Relaxed structures from a DFT study of Ag on Nb's site in LiNbO3 (R3c)

They can include metastable forms and reference structures, such as a clean host or a free molecule. Learned potentials proposed many of the starting structures, and made any amorphous part.

A periodic cell (AgLi16Nb15O48, charge +3, atomic moments summing to 0.9 μB), relaxed in r2SCAN with forces of up to 0.56 eV/Å left:
80
Lattice="-5.1376 -8.8986 0 -10.2753 0 0 -5.1376 -2.9662 -9.2559" pbc="T T T"
Li -12.794 -7.483 -9.211
Li -10.144 -3.028 -9.249
Nb -17.633 -10.357 -8.803
Nb -15.329 -5.983 -8.639
Nb -10.29 -5.862 -8.58
Nb -12.862 -10.419 -8.539
O -14.532 -10.599 -7.668
O -17.346 -8.867 -7.662
O -12.239 -8.851 -7.685
O -9.203 -7.206 -7.71
O -6.78 -6.015 -7.677
O -14.627 -4.466 -7.722
O -9.593 -4.352 -7.686
O -6.615 -2.843 -7.68
O -14.448 -7.329 -7.64
O -11.895 -6.19 -7.619
O -11.906 -2.837 -7.643
Li -10.548 -8.336 -7.198
Li -15.423 -8.969 -6.899
Li -12.8 -4.459 -6.888
Li -7.68 -4.313 -6.94
O -9.443 -9.62 -6.393
Nb -7.581 -7.216 -6.414
Ag -5.038 -3.133 -6.43
Nb -12.916 -7.464 -6.2
Nb -10.309 -2.994 -6.22
O -10.545 -10.222 -5.649
O -8.654 -8.921 -5.401
O -11.168 -7.712 -5.365
O -16.327 -7.636 -5.369
O -6.253 -4.599 -5.389
O -11.276 -4.369 -5.354
O -13.667 -3.255 -5.385
O -8.611 -3.181 -5.352
O -16.097 -10.349 -5.334
O -13.861 -8.834 -5.322
O -13.548 -5.952 -5.297
O -8.427 -5.969 -5.292
Li -10.309 -5.951 -4.733
Li -15.395 -5.979 -4.573
Li -12.816 -1.619 -4.59
Li -7.971 -1.543 -4.514
Nb -7.622 -4.425 -3.951
Nb -15.484 -8.898 -3.916
Nb -12.885 -4.474 -3.925
Nb -10.317 -8.825 -3.807
O -6.879 -9.092 -3.064
O -12.19 -2.914 -3.074
O -7.005 -2.858 -3.103
O -4.211 -1.359 -3.054
O -12.003 -9.057 -3.016
O -14.79 -7.365 -3.04
O -9.529 -7.358 -3.035
O -11.835 -5.841 -3.025
O -6.757 -5.8 -2.958
O -4.25 -4.674 -2.998
O -9.397 -4.584 -3.035
O -9.293 -1.339 -3.004
Li -12.924 -7.359 -2.494
Li -10.327 -2.892 -2.45
Li -7.685 -7.434 -2.256
Li -5.126 -2.985 -2.334
Nb -10.169 -5.77 -1.73
Nb -5.19 -5.952 -1.58
Nb -7.748 -1.459 -1.588
Nb -2.581 -1.517 -1.63
O -11.123 -7.368 -0.763
O -3.603 -2.857 -0.772
O -11.166 -1.736 -0.78
O -8.35 -8.872 -0.712
O -6.138 -7.333 -0.707
O -8.607 -6.139 -0.721
O -11.017 -4.454 -0.67
O -5.818 -4.418 -0.679
O -8.674 -2.914 -0.735
O -6.064 -1.644 -0.724
O -13.566 -8.873 -0.61
O -13.782 -6.223 -0.64
Li -2.677 -4.471 -0.099
Li -0.106 -0.086 -0.149

A periodic cell (AgLi16Nb15O48, charge +6), relaxed in r2SCAN with forces of up to 0.67 eV/Å left:
80
Lattice="-5.1376 -8.8986 0 -10.2753 0 0 -5.1376 -2.9662 -9.2559" pbc="T T T"
Li -12.783 -7.467 -9.204
Nb -17.639 -10.354 -8.822
Nb -15.31 -5.986 -8.662
Nb -10.284 -5.865 -8.609
Nb -12.868 -10.419 -8.544
O -14.545 -10.613 -7.671
O -17.356 -8.856 -7.67
O -12.258 -8.872 -7.651
O -9.189 -7.183 -7.687
O -6.759 -5.997 -7.686
O -14.629 -4.418 -7.731
O -9.634 -4.346 -7.678
O -14.437 -7.309 -7.632
O -11.88 -6.228 -7.617
O -6.632 -2.868 -7.636
O -11.966 -2.815 -7.595
Li -10.56 -8.308 -7.229
Li -7.738 -4.349 -6.963
Li -15.392 -8.963 -6.903
Li -12.797 -4.507 -6.923
Nb -7.522 -7.232 -6.464
O -9.499 -9.658 -6.376
Ag -5.101 -3.172 -6.385
Nb -12.92 -7.458 -6.194
Nb -10.329 -2.98 -6.231
O -10.607 -10.207 -5.643
O -8.692 -8.966 -5.435
O -16.307 -7.66 -5.38
O -11.161 -7.713 -5.359
O -6.273 -4.574 -5.45
O -11.328 -4.355 -5.354
O -16.097 -10.348 -5.323
O -13.862 -8.827 -5.315
O -8.333 -5.951 -5.289
O -13.546 -5.922 -5.302
O -13.768 -3.241 -5.33
O -8.635 -3.198 -5.349
Li -10.269 -5.95 -4.781
Li -15.399 -5.98 -4.58
Li -12.791 -1.603 -4.544
Li -7.954 -1.532 -4.536
Nb -15.471 -8.899 -3.908
Nb -12.848 -4.529 -3.888
Nb -7.664 -4.402 -3.909
Nb -10.331 -8.799 -3.788
O -6.877 -9.103 -3.065
O -12.205 -2.924 -3.088
O -6.986 -2.838 -3.121
O -4.204 -1.346 -3.068
O -12.004 -9.035 -2.996
O -14.806 -7.353 -3.034
O -9.524 -7.326 -3.038
O -11.837 -5.868 -2.978
O -6.744 -5.778 -2.969
O -4.249 -4.667 -3.004
O -9.396 -4.578 -3.019
O -9.278 -1.341 -3.003
Li -12.948 -7.383 -2.49
Li -10.33 -2.882 -2.46
Li -5.114 -2.976 -2.36
Li -7.668 -7.445 -2.301
Nb -10.146 -5.801 -1.684
Nb -5.187 -5.954 -1.584
Nb -7.735 -1.455 -1.601
Nb -2.57 -1.52 -1.639
O -3.607 -2.856 -0.778
O -11.155 -1.752 -0.797
O -8.333 -8.877 -0.699
O -11.096 -7.378 -0.741
O -6.128 -7.323 -0.671
O -13.766 -6.222 -0.656
O -8.579 -6.135 -0.698
O -11.002 -4.469 -0.653
O -5.815 -4.423 -0.668
O -8.658 -2.906 -0.72
O -6.055 -1.638 -0.724
O -13.553 -8.869 -0.607
Li -10.352 -0.097 -0.185
Li -2.665 -4.462 -0.144
Li -4.993 -0.077 -0.02

A periodic cell (AgLi16Nb15O48, charge +6, atomic moments summing to 1.6 μB), relaxed in r2SCAN with forces of up to 0.18 eV/Å left:
80
Lattice="-5.1376 -8.8986 0 -10.2753 0 0 -5.1376 -2.9662 -9.2559" pbc="T T T"
Li -12.758 -7.474 -9.176
Nb -17.712 -10.231 -8.904
Nb -15.283 -6.002 -8.66
Nb -10.279 -5.88 -8.607
Nb -12.876 -10.409 -8.543
O -14.555 -10.646 -7.678
O -9.168 -7.188 -7.71
O -6.753 -5.974 -7.713
O -14.6 -4.476 -7.728
O -9.699 -4.327 -7.674
O -6.596 -2.906 -7.739
O -17.366 -8.88 -7.63
O -12.221 -8.912 -7.619
O -14.43 -7.349 -7.64
O -11.874 -6.274 -7.628
O -12.216 -2.718 -7.437
Li -10.548 -8.271 -7.207
Li -7.721 -4.311 -6.985
Li -15.401 -8.99 -6.905
Li -12.776 -4.656 -6.908
Nb -7.507 -7.16 -6.452
Ag -5.07 -3.121 -6.512
O -9.376 -9.619 -6.321
Nb -12.925 -7.487 -6.193
Nb -10.253 -3.002 -6.186
O -10.493 -10.157 -5.694
O -16.143 -10.358 -5.379
O -8.698 -8.864 -5.403
O -16.322 -7.637 -5.371
O -6.336 -4.649 -5.412
O -11.339 -4.356 -5.365
O -13.878 -8.855 -5.322
O -11.161 -7.722 -5.332
O -13.52 -5.92 -5.338
O -8.385 -5.908 -5.324
O -13.794 -3.159 -5.311
O -8.615 -3.151 -5.305
Li -10.284 -5.962 -4.79
Li -15.375 -5.97 -4.588
Li -12.762 -1.587 -4.5
Li -7.935 -1.519 -4.487
Nb -15.468 -8.903 -3.921
Nb -12.808 -4.577 -3.873
Nb -7.657 -4.428 -3.881
Nb -10.352 -8.795 -3.747
O -6.881 -9.134 -3.09
O -4.272 -4.675 -3.096
O -12.207 -2.961 -3.075
O -6.987 -2.86 -3.091
O -4.207 -1.366 -3.119
O -12.032 -9.049 -2.985
O -14.808 -7.368 -3.043
O -9.508 -7.351 -2.995
O -11.827 -5.904 -2.971
O -9.423 -4.592 -3.042
O -9.29 -1.334 -2.983
O -6.785 -5.821 -2.937
Li -12.967 -7.405 -2.519
Li -10.34 -2.886 -2.45
Li -5.098 -2.988 -2.386
Li -7.664 -7.495 -2.269
Nb -10.132 -5.787 -1.679
Nb -5.237 -5.935 -1.627
Nb -7.737 -1.462 -1.574
Nb -2.552 -1.52 -1.641
O -3.625 -2.832 -0.787
O -11.149 -1.773 -0.805
O -8.308 -8.868 -0.724
O -11.097 -7.381 -0.726
O -6.107 -7.301 -0.677
O -13.738 -6.151 -0.715
O -8.574 -6.128 -0.677
O -11.015 -4.486 -0.651
O -5.809 -4.404 -0.702
O -8.649 -2.936 -0.736
O -6.071 -1.622 -0.701
O -13.534 -8.861 -0.549
Li -2.669 -4.384 -0.161
Li -10.389 -0.101 -0.169
Li -4.947 -0.077 -0.039

A periodic cell (AgLi16Nb15O48, charge +5, atomic moments summing to 0.8 μB), relaxed in r2SCAN with forces of up to 0.39 eV/Å left:
80
Lattice="-5.1376 -8.8986 0 -10.2753 0 0 -5.1376 -2.9662 -9.2559" pbc="T T T"
Li -10.125 -3.056 -9.254
Li -12.762 -7.46 -9.195
Nb -17.65 -10.353 -8.791
Nb -15.309 -5.988 -8.673
Nb -10.276 -5.865 -8.587
Nb -12.874 -10.4 -8.535
O -14.546 -10.604 -7.664
O -17.331 -8.848 -7.659
O -9.187 -7.183 -7.682
O -6.764 -6 -7.71
O -14.624 -4.414 -7.735
O -9.647 -4.337 -7.671
O -6.634 -2.907 -7.684
O -12.249 -8.871 -7.645
O -14.44 -7.306 -7.634
O -11.883 -6.227 -7.625
O -12.022 -2.813 -7.569
Li -10.554 -8.304 -7.214
Li -12.766 -4.546 -6.979
Li -7.765 -4.344 -6.955
Li -15.4 -8.959 -6.883
Nb -7.505 -7.227 -6.465
O -9.473 -9.651 -6.383
Ag -5.135 -3.154 -6.431
Nb -12.921 -7.44 -6.19
Nb -10.339 -2.963 -6.218
O -10.598 -10.188 -5.68
O -6.326 -4.588 -5.477
O -8.69 -8.953 -5.433
O -11.16 -7.698 -5.351
O -16.3 -7.627 -5.373
O -11.377 -4.334 -5.356
O -16.1 -10.316 -5.335
O -13.849 -8.813 -5.31
O -13.545 -5.889 -5.319
O -8.333 -5.925 -5.308
O -13.823 -3.161 -5.267
O -8.674 -3.184 -5.324
Li -10.27 -5.925 -4.792
Li -5.132 -5.955 -4.575
Li -12.76 -1.564 -4.526
Li -7.977 -1.537 -4.524
Nb -15.466 -8.884 -3.907
Nb -7.666 -4.401 -3.907
Nb -10.321 -8.806 -3.789
Nb -12.819 -4.577 -3.849
O -6.871 -9.098 -3.066
O -12.207 -2.939 -3.086
O -6.982 -2.837 -3.131
O -4.198 -1.361 -3.087
O -11.993 -9.041 -2.998
O -14.793 -7.343 -3.035
O -9.507 -7.341 -3.025
O -11.832 -5.909 -2.954
O -6.751 -5.769 -2.962
O -4.25 -4.656 -3.031
O -9.413 -4.59 -3.029
O -9.278 -1.33 -3.004
Li -10.329 -2.876 -2.471
Li -12.957 -7.413 -2.445
Li -7.656 -7.442 -2.284
Li -5.118 -2.98 -2.339
Nb -10.137 -5.803 -1.678
Nb -5.181 -5.949 -1.577
Nb -2.576 -1.513 -1.635
Nb -7.728 -1.446 -1.594
O -3.602 -2.85 -0.772
O -11.155 -1.755 -0.806
O -8.33 -8.873 -0.699
O -11.091 -7.384 -0.722
O -6.13 -7.314 -0.676
O -8.572 -6.128 -0.694
O -10.999 -4.472 -0.658
O -5.803 -4.416 -0.677
O -8.657 -2.908 -0.727
O -6.057 -1.642 -0.724
O -13.549 -8.859 -0.628
O -13.766 -6.218 -0.638
Li -10.359 -0.091 -0.203
Li -2.677 -4.463 -0.124

A periodic cell (AgLi16Nb15O48, charge +2), relaxed in r2SCAN with forces of up to 0.66 eV/Å left:
80
Lattice="-5.1376 -8.8986 0 -10.2753 0 0 -5.1376 -2.9662 -9.2559" pbc="T T T"
Li -12.814 -7.355 -9.221
Li -7.738 -7.436 -9.214
Li -10.181 -3.073 -9.226
Nb -17.667 -10.373 -8.761
Nb -15.453 -5.961 -8.559
Nb -12.88 -10.329 -8.532
Nb -10.264 -5.958 -8.527
O -14.527 -10.537 -7.652
O -17.308 -8.878 -7.652
O -14.426 -7.291 -7.663
O -11.967 -6.135 -7.675
O -6.839 -6.14 -7.694
O -14.794 -4.356 -7.697
O -6.832 -2.961 -7.723
O -11.779 -2.887 -7.732
O -12.155 -8.858 -7.617
O -9.303 -7.332 -7.639
O -9.604 -4.417 -7.64
O -9.005 -10.612 -7.088
Li -12.857 -4.425 -7.031
Li -15.411 -8.881 -6.874
Li -7.751 -4.516 -6.918
Li -10.329 -8.82 -6.758
Ag -5.323 -2.955 -6.425
Nb -12.881 -7.363 -6.227
Nb -7.714 -7.423 -6.214
Nb -10.31 -2.963 -6.221
O -13.674 -2.474 -5.973
O -16.104 -10.309 -5.352
O -11.095 -10.262 -5.394
O -8.387 -5.865 -5.361
O -13.549 -5.751 -5.385
O -6.19 -4.393 -5.38
O -13.862 -8.728 -5.346
O -8.723 -8.711 -5.274
O -16.311 -7.589 -5.345
O -11.22 -7.592 -5.326
O -11.368 -4.294 -5.338
O -8.65 -3.144 -5.322
Li -10.217 -5.962 -4.701
Li -12.901 -10.369 -4.628
Li -5.126 -5.907 -4.631
Li -7.662 -10.235 -4.523
Nb -7.63 -4.414 -3.97
Nb -15.414 -8.884 -3.912
Nb -10.309 -8.946 -3.903
Nb -12.792 -4.588 -3.838
O -9.416 -4.639 -3.074
O -4.244 -4.624 -3.064
O -12.235 -2.915 -3.135
O -11.987 -9.087 -3.01
O -6.824 -9.1 -3.04
O -9.615 -7.385 -3.025
O -14.737 -7.339 -3.03
O -6.723 -5.803 -3.021
O -7.044 -2.908 -3.012
O -4.179 -1.402 -3.038
O -9.289 -1.336 -3.017
O -11.887 -5.907 -2.937
Li -12.899 -7.49 -2.373
Li -10.307 -2.907 -2.365
Li -7.692 -7.469 -2.35
Li -5.149 -3.006 -2.284
Nb -10.12 -5.842 -1.693
Nb -5.157 -5.953 -1.585
Nb -7.71 -1.486 -1.578
Nb -2.602 -1.52 -1.616
O -11.179 -1.762 -0.802
O -8.349 -8.861 -0.71
O -13.543 -8.836 -0.653
O -11.121 -7.347 -0.74
O -6.092 -7.315 -0.667
O -8.526 -6.096 -0.722
O -10.966 -4.465 -0.708
O -5.818 -4.404 -0.724
O -3.576 -2.874 -0.713
O -8.716 -2.843 -0.702
O -6.042 -1.682 -0.709
O -13.756 -6.176 -0.647
Li -10.339 -0.125 -0.164

A periodic cell (AgLi38Nb37O114, charge -4), relaxed in r2SCAN:
190
Lattice="7.7065 10.3818 4.6279 12.8441 -1.4831 -4.6279 -5.1376 11.8649 -4.6279" pbc="T T T"
Li 7.705 10.381 -9.023
O 8.485 8.874 -7.79
O 6.011 10.465 -7.789
O 8.625 11.813 -7.787
Li 5.252 8.924 -6.898
Li 10.197 8.986 -6.896
Li 7.672 13.24 -6.896
Nb 10.266 5.943 -6.232
Nb 2.582 10.387 -6.232
Nb 10.273 14.82 -6.232
Ag 7.707 10.384 -6.124
O 12.165 3.016 -5.362
O 9.272 4.565 -5.357
O 6.78 5.745 -5.355
O 11.945 5.741 -5.364
O 1.566 9.035 -5.363
O -0.903 10.207 -5.362
O 1.885 11.937 -5.358
O 12.188 11.901 -5.355
O 4.153 13.506 -5.355
O 11.964 14.649 -5.357
O 9.609 16.376 -5.364
O 11.859 17.928 -5.362
O 4.317 7.401 -5.307
O 9.599 7.443 -5.313
O 6.515 8.738 -5.291
O 11.985 8.94 -5.306
O 4.214 10.217 -5.312
O 9.727 10.174 -5.289
O 6.877 12.239 -5.289
O 9.308 13.492 -5.312
O 6.819 14.811 -5.306
Li 10.284 2.975 -4.598
Li 2.529 7.437 -4.569
Li 7.709 7.406 -4.629
Li 12.848 7.373 -4.569
Li 0.001 11.857 -4.598
Li 5.125 11.871 -4.634
Li 10.286 11.876 -4.632
Li 7.745 16.341 -4.569
Li 12.835 16.32 -4.598
Nb 5.24 8.878 -3.957
Nb 10.244 9 -3.956
Nb 7.636 13.273 -3.956
Nb 10.265 -0.002 -3.908
Nb 7.705 4.457 -3.921
Nb 12.888 4.451 -3.939
Nb -0.022 8.862 -3.939
Nb 2.575 13.348 -3.922
Nb 12.84 13.345 -3.922
Nb -2.568 13.36 -3.908
Nb 10.253 17.837 -3.939
Nb 15.421 17.792 -3.908
O 3.574 3.076 -3.051
O 11.184 4.286 -3.066
O 0.687 10.421 -3.066
O 16.102 10.457 -3.051
O 11.249 16.444 -3.066
O 3.445 17.617 -3.052
O 8.558 -0.155 -3.044
O 5.848 1.549 -3.04
O 10.952 1.578 -3.032
O 8.686 3.105 -3.047
O 13.847 3.075 -3.039
O 6.023 4.281 -3.047
O 3.251 5.943 -3.003
O 8.387 5.997 -3.04
O 13.563 5.977 -3.042
O 0.962 7.515 -3.043
O 11.349 7.521 -3.035
O -1.694 8.721 -3.039
O 3.406 8.661 -3.036
O 8.576 8.72 -3.026
O 13.78 8.745 -3.003
O 5.832 10.461 -3.025
O -1.541 11.976 -3.032
O 3.568 11.989 -3.04
O 8.712 11.969 -3.026
O 13.834 11.977 -3.047
O 0.914 13.174 -3.047
O 11.166 13.165 -3.04
O 16.287 13.19 -3.041
O -1.846 14.916 -3.044
O 3.264 14.893 -3.047
O 13.52 14.87 -3.046
O 8.366 14.969 -3.036
O 0.986 16.411 -3.041
O 16.408 16.39 -3.044
O 6.09 16.463 -3.003
O 13.71 17.596 -3.033
O 8.595 17.659 -3.042
O 10.968 19.355 -3.039
O 6.082 7.499 -2.914
O 11.018 10.418 -2.913
O 6.022 13.234 -2.912
Li 7.726 1.502 -2.292
Li 0.01 5.922 -2.291
Li 5.13 5.914 -2.262
Li 15.419 5.948 -2.291
Li 10.291 5.959 -2.33
Li 2.583 10.358 -2.33
Li 7.708 10.383 -2.316
Li 12.866 10.386 -2.262
Li 0.006 14.809 -2.293
Li 5.125 14.85 -2.261
Li 10.248 14.834 -2.331
Li 15.39 14.84 -2.292
Li 7.692 19.28 -2.29
Nb 0.024 2.961 -1.595
Nb 5.147 2.967 -1.608
Nb 10.329 2.988 -1.602
Nb 7.697 7.423 -1.602
Nb 12.777 7.423 -1.638
Nb 17.976 7.441 -1.595
Nb 2.608 7.473 -1.639
Nb -0.009 11.81 -1.603
Nb 5.149 11.872 -1.603
Nb 10.276 11.854 -1.602
Nb 15.41 11.874 -1.608
Nb 2.564 16.309 -1.609
Nb 7.736 16.254 -1.638
Nb 12.802 16.352 -1.603
Nb 5.119 20.749 -1.595
O 4.179 1.594 -0.759
O 1.727 2.818 -0.777
O 17.25 8.988 -0.778
O 17.083 11.724 -0.759
O 1.857 17.833 -0.76
O 4.143 19.345 -0.779
O 1.901 0.055 -0.733
O 6.825 2.805 -0.729
O 4.465 4.514 -0.73
O 9.577 4.537 -0.75
O 6.738 6.043 -0.691
O 11.857 6.046 -0.704
O 1.566 6.066 -0.743
O 4.246 7.229 -0.701
O 14.516 7.225 -0.743
O 9.388 7.256 -0.73
O 1.876 8.959 -0.704
O 7.023 8.961 -0.7
O 12.17 8.964 -0.7
O 4.157 10.492 -0.73
O 9.281 10.502 -0.7
O 14.411 10.511 -0.73
O 19.555 10.52 -0.733
O 1.708 11.687 -0.75
O 6.817 11.688 -0.7
O 11.95 11.716 -0.69
O 4.432 13.392 -0.691
O 9.576 13.404 -0.73
O 14.712 13.409 -0.73
O 1.584 14.937 -0.73
O 11.835 14.927 -0.75
O 6.705 14.959 -0.701
O 4.244 16.127 -0.73
O 9.388 16.147 -0.703
O 7.038 17.861 -0.744
O 1.665 20.577 -0.733
Li 7.721 4.448 0.014
Li 2.586 4.474 -0.001
Li 5.135 8.898 0.022
Li 10.28 8.9 0.023
Li 15.386 8.903 -0.002
Li 2.559 13.34 0.013
Li 7.706 13.354 0.022
Li 12.841 13.364 0.014
Li 5.15 17.774 -0.002
Nb 5.149 5.934 0.721
Nb 10.264 5.932 0.698
Nb 2.573 10.395 0.698
Nb 7.706 10.384 0.723
Nb 12.838 10.393 0.721
Nb 5.132 14.823 0.721
Nb 10.284 14.823 0.698
O 3.471 5.771 1.587
O 5.829 7.477 1.59
O 10.953 7.486 1.566
O 3.575 9.021 1.566
O 8.688 9.01 1.592
O 13.819 9.021 1.587
O 6.027 10.221 1.592
O 11.163 10.211 1.59
O 8.407 11.92 1.592
O 6.129 13.463 1.59
O 8.593 14.643 1.566
O 5.83 16.358 1.587
Li 7.7 7.403 2.339
Li 5.129 11.88 2.339
Li 10.292 11.869 2.339

A periodic cell (AgLi38Nb37O114, charge -2, atomic moments summing to 1.9 μB), relaxed in r2SCAN with forces of up to 0.11 eV/Å left:
190
Lattice="7.7065 10.3818 4.6279 12.8441 -1.4831 -4.6279 -5.1376 11.8649 -4.6279" pbc="T T T"
Li 7.701 10.389 -9.156
O 8.455 8.907 -7.718
O 6.058 10.475 -7.722
O 8.611 11.768 -7.719
Li 5.204 8.899 -6.895
Li 10.246 8.955 -6.891
Li 7.675 13.296 -6.893
Ag 7.707 10.383 -6.307
Nb 10.272 5.939 -6.238
Nb 2.577 10.384 -6.237
Nb 10.274 14.826 -6.237
O 12.165 3.021 -5.368
O 9.278 4.564 -5.367
O 6.799 5.75 -5.367
O 11.952 5.75 -5.371
O 1.573 9.025 -5.37
O -0.897 10.205 -5.369
O 1.883 11.934 -5.368
O 12.175 11.913 -5.368
O 4.149 13.489 -5.367
O 11.963 14.654 -5.367
O 9.599 16.376 -5.37
O 11.855 17.925 -5.368
O 4.406 7.438 -5.347
O 9.595 7.447 -5.331
O 6.613 8.89 -5.328
O 11.907 8.996 -5.35
O 4.22 10.219 -5.33
O 9.548 10.185 -5.326
O 6.96 12.078 -5.327
O 9.308 13.487 -5.329
O 6.809 14.715 -5.349
Li 10.28 2.973 -4.619
Li 2.568 7.432 -4.603
Li 7.699 7.427 -4.645
Li 12.834 7.409 -4.604
Li 0.004 11.862 -4.619
Li 5.15 11.873 -4.645
Li 10.276 11.857 -4.648
Li 7.721 16.311 -4.603
Li 12.841 16.318 -4.617
Nb 5.227 8.904 -3.95
Nb 10.229 8.976 -3.95
Nb 7.666 13.271 -3.95
Nb 10.266 0.002 -3.911
Nb 7.707 4.46 -3.93
Nb 12.875 4.455 -3.941
Nb -0.011 8.872 -3.941
Nb 2.577 13.345 -3.93
Nb 12.838 13.345 -3.93
Nb -2.564 13.357 -3.91
Nb 10.257 17.822 -3.941
Nb 15.419 17.792 -3.911
O 8.569 -0.162 -3.054
O 3.567 3.081 -3.054
O 8.693 3.099 -3.058
O 13.846 3.083 -3.05
O 6.029 4.277 -3.054
O 11.182 4.278 -3.065
O 13.546 5.989 -3.055
O 0.983 7.524 -3.056
O 11.313 7.551 -3.059
O -1.685 8.718 -3.051
O 3.452 8.678 -3.058
O 0.683 10.426 -3.065
O 16.102 10.448 -3.053
O 13.836 11.983 -3.054
O 0.905 13.173 -3.058
O -1.856 14.91 -3.054
O 3.258 14.89 -3.054
O 8.358 14.922 -3.058
O 13.524 14.878 -3.057
O 11.258 16.446 -3.065
O 16.409 16.403 -3.055
O 3.454 17.621 -3.053
O 8.593 17.637 -3.056
O 5.834 1.545 -3.046
O 10.95 1.557 -3.048
O 3.256 5.96 -3.032
O 8.393 5.995 -3.046
O 6.116 7.509 -2.988
O 8.588 8.725 -3.027
O 13.764 8.74 -3.033
O 5.831 10.449 -3.026
O 10.995 10.441 -2.986
O -1.558 11.988 -3.049
O 3.565 11.985 -3.046
O 8.703 11.976 -3.026
O 6.013 13.2 -2.989
O 11.165 13.169 -3.047
O 16.299 13.181 -3.047
O 0.99 16.425 -3.047
O 6.104 16.45 -3.033
O 13.729 17.605 -3.048
O 10.961 19.349 -3.05
Li 7.714 1.497 -2.305
Li 0.013 5.931 -2.303
Li 5.137 5.924 -2.291
Li 15.411 5.946 -2.302
Li 10.291 5.96 -2.339
Li 2.586 10.359 -2.339
Li 7.708 10.383 -2.299
Li 12.856 10.387 -2.291
Li 0.008 14.821 -2.306
Li 5.131 14.84 -2.291
Li 10.248 14.831 -2.339
Li 15.401 14.833 -2.306
Li 7.7 19.274 -2.302
Nb 0.01 2.962 -1.605
Nb 5.144 2.969 -1.613
Nb 10.295 2.989 -1.613
Nb 7.699 7.409 -1.602
Nb 12.796 7.424 -1.64
Nb 17.983 7.427 -1.605
Nb 2.601 7.456 -1.64
Nb 0.01 11.84 -1.613
Nb 5.137 11.879 -1.601
Nb 10.288 11.861 -1.601
Nb 15.411 11.87 -1.614
Nb 2.569 16.311 -1.613
Nb 7.726 16.27 -1.64
Nb 12.819 16.321 -1.612
Nb 5.13 20.761 -1.605
O 4.163 1.603 -0.751
O 1.698 2.8 -0.753
O 17.28 8.971 -0.754
O 17.086 11.705 -0.751
O 1.875 17.844 -0.751
O 4.144 19.381 -0.753
O 1.893 0.06 -0.733
O 6.82 2.8 -0.737
O 4.462 4.514 -0.736
O 9.579 4.527 -0.746
O 6.729 6.042 -0.712
O 11.849 6.05 -0.732
O 1.578 6.072 -0.749
O 4.252 7.235 -0.723
O 14.507 7.231 -0.749
O 9.387 7.252 -0.737
O 1.885 8.964 -0.732
O 7.024 8.957 -0.72
O 12.163 8.965 -0.722
O 4.155 10.496 -0.737
O 9.285 10.504 -0.719
O 14.415 10.508 -0.736
O 19.557 10.509 -0.734
O 1.7 11.692 -0.747
O 6.814 11.691 -0.719
O 11.957 11.708 -0.712
O 4.437 13.402 -0.712
O 9.582 13.404 -0.737
O 14.72 13.407 -0.737
O 1.584 14.944 -0.737
O 11.844 14.932 -0.746
O 6.709 14.95 -0.724
O 4.247 16.131 -0.737
O 9.39 16.137 -0.732
O 7.039 17.848 -0.749
O 1.674 20.583 -0.733
Li 7.712 4.446 0.013
Li 2.579 4.468 -0.005
Li 5.14 8.899 0.011
Li 10.278 8.902 0.012
Li 15.395 8.9 -0.006
Li 2.564 13.349 0.012
Li 7.706 13.351 0.011
Li 12.848 13.357 0.013
Li 5.148 17.783 -0.006
Nb 5.139 5.934 0.713
Nb 10.27 5.937 0.697
Nb 2.575 10.387 0.696
Nb 7.708 10.383 0.71
Nb 12.844 10.384 0.712
Nb 5.139 14.832 0.712
Nb 10.278 14.826 0.696
O 3.466 5.773 1.579
O 5.829 7.475 1.583
O 10.956 7.482 1.569
O 3.571 9.02 1.568
O 8.693 9.015 1.583
O 13.822 9.017 1.578
O 6.03 10.214 1.584
O 11.165 10.211 1.583
O 8.401 11.92 1.584
O 6.129 13.464 1.582
O 8.596 14.647 1.569
O 5.835 16.362 1.578
Li 7.705 7.409 2.331
Li 5.135 11.873 2.331
Li 10.286 11.869 2.331
